| compound | space group | system | experiment | functional | electron affinity [eV] |
|---|---|---|---|---|---|
| (10-10) gallium nitride surface | - | film thickness 8.4 Å | electron affinity = 4.06 eV ((10-10) face, scanning tunnelling spectroscopy in vacuum) | DFT-PBE | 4.14 |
| (110) β-mercury sulfide surface | F-43m | film thickness 6.2 Å | - | PW91 | 4.47 |
| rhombohedral bismuth triiodide | - | isolated sheet, 2 layers thick | - | LAK | 3.69 |
| CaMgS2 | R-3m | (10-10) surface, 5.6 Å film | - | DFT-PBE | 2.55 |
| (11-20) wurtzite zinc telluride surface | - | film thickness 4.4 Å | ZnTe (zincblende, F-43m): electron affinity = 3.53 eV | DFT-PBEsol | 2.98 |
| In3Al2P2As3 | Cm | (010) surface, 4.1 Å film | - | DFT-PBEsol | 3.72 |
| (100) SnGeO4 surface | Pmn21 | film thickness 6.2 Å | - | PBEsol+D3(BJ) | 6.35 |
| Mg2Zn2STe3 | Cm | (010) surface, 10.6 Å film | - | DFT-PBE | 3.39 |